Calculated properties

α-beryllium dichloride [Ibam] by GLLB-SC -> harmonic average of the effective mass of holes over crystal directions 3.141 m0
NbCo2Ni [P4/mmm], on the lattice of NbCo2Al by GGA-PBE -> density of electronic states g(E) within roughly 0.2 eV on either side of the Fermi level 1.567 states/eV per atom, avg. Fermi velocity v$_F$ 2.088 10⁵ m/s, spin polarisation of the electronic states near the Fermi level -59.14 %, largest single-site spin moment (m$_{max}$) 1.369 μ_B
trigonal Sc$_2$InN$_3$ (scandium indium nitride) [P$\bar{3}$m1], +1% strain applied along the [0001] axis by GGA-PBEsol -> electron effective mass m* 0.48 m0
Y2HfSiO7 [Cm] by GGA-PBEsol -> electron effective mass m* 0.47 m0
orthorhombic SnGeN$_2$ [Ima2], applied [001]–[100] shear of +2.4% by GGA-PBEsol -> electron effective mass m* 0.26 m0
orthorhombic indium monobromide (InBr) [Cmcm], +2% strain applied along the [100] axis by rev-vdW-DF2 -> energy relative to the unstrained structure 0.501 meV per atom, axial stress under uniaxial loading (tensile positive) 0.277 GPa
rock-salt ZnO [Fm-3m], -3% biaxial strain in the (110) plane by GGA-PBE -> min. optical phonon freq. at Γ (imag. as negative) 193.7 1/cm, relative permittivity ε$_r$ (electronic contribution, averaged over directions) 5.402; vs observed: unstrained ZnO (P63mc): electronic permittivity 3.72
KAg2NbS4 [I-42m] by PET-OMAD-S (machine-learned potential) (remark: doubtful: it relaxed to a cell whose proportions differ from the given one's by over 8%) -> min. optical phonon freq. at Γ (imag. as negative) 26.18 1/cm
zinc-blende cadmium monosulfide, 1 GPa by LDA -> mean atomic volume 23.8 Å³ per atom; vs observed: CdS (F-43m) at ambient pressure: volume 24.81 Å³/atom (diffraction)
tetragonal PbY$_2$ZrO$_6$ (lead yttrium zirconium oxide) [I$\bar{4}$2m], using the PbSc$_2$ZrO$_6$ cell parameters by GGA-PBEsol -> theoretical min. direct gap 2.341 eV
BiSBr, sheet, +1.5% biaxial strain in its plane by GGA-PBEsol -> theoretical min. direct gap 1.684 eV
tetragonal HfTiN$_2$ (hafnium titanium nitride) [P4/mmm], +1.6% strain applied along the [110] axis by GGA-PBEsol -> cell length a 3.115 Å, c-axis lattice parameter 4.356 Å, ρ$_{calc}$ 9.994 g cm⁻³, mean distance to the closest neighbouring atom 2.178 Å, minimum distance from N to its nearest neighbors 2.178 Å, distance from N to its farthest first-shell neighbor 2.223 Å
monoclinic InGaN$_2$ (indium gallium nitride) [Cm] by GGA-PBEsol -> electron effective mass m* 0.06 m0
monoclinic Li$_3$Fe$_2$NiO$_6$ (lithium iron nickel oxide) [C2/m] by r²SCAN -> net spin moment 0.92 μB per atom
monoclinic Sn$_2$S$_3$Se [Cm], -1.5% isotropic strain within the (100) plane by PBE+D3(BJ) (remark: without LO-TO splitting) -> maximum zone-center phonon frequency (no LO-TO splitting) 330 1/cm
monoclinic CoFe intermetallic [P2$_1$/m] by GGA-PBEsol -> net spin moment 2.16 μB per atom; vs observed: CoFe (Pm-3m): saturation moment per atom 2.4 μB (nearly complete atomic order)
zinc-blende carborundum, uniaxial strain ∥ [110]: +1.5%, transverse dimensions constant by GGA-PBE -> mean distance to the closest neighbouring atom 1.903 Å, minimum distance from C to its nearest neighbors 1.903 Å, distance from C to its farthest first-shell neighbor 1.915 Å
Li3AlGa2S3Se3 [Cm], on the lattice of In3AlGa2S3Se3 by rVV10 -> theoretical E$_{gap}$ 0.69 eV
tetragonal Nb$_3$ZrO$_8$ (niobium zirconium oxide) [I$\bar{4}$2m], +1.5% equibiaxial strain in (110), other strain components zero by GGA-PBE (remark: doubtful) -> density of electronic states g(E) within roughly 0.4 eV on either side of the Fermi level 0.721 states/eV per atom
trigonal GeBi$_4$Te$_7$ [P$\bar{3}$m1], applied [1$\bar{1}$00]–[0001] shear of +6.75% by PBE0 (remark: doubtful: the step to a band edge, which was taken from another method's bands, may not hold here) -> theoretical E$_{gap}$ 1.20 eV; vs observed: unstrained GeBi4Te7 (P-3m1): band gap 0.21 eV (powder, temperature dependence of resistivity in the intrinsic region)
tetragonal PdMg intermetallic [P4/mmm] by WC -> mean atomic volume 15.7 Å³ per atom; vs observed: PdMg (Pm-3m): volume 15.78 Å³/atom (diffraction)
tetragonal LaIrP (lanthanum iridium phosphide) [I4$_1$md] by r²SCAN -> min. optical phonon freq. at Γ (imag. as negative) 81.92 1/cm
tetragonal BST 50/50 (BaSrTi$_2$O$_6$) [P4mm], +3% isotropic strain within the (001) plane by rigid-ion Morse (force field) (remark: doubtful) -> energy relative to the unstrained structure 14.76 meV per atom, average in-plane stress (tensile positive) 6.031 GPa
InGaO3 [P63/mmc], +1.6% biaxial strain in the (0001) plane by r²SCAN -> electron effective mass m* 0.22 m0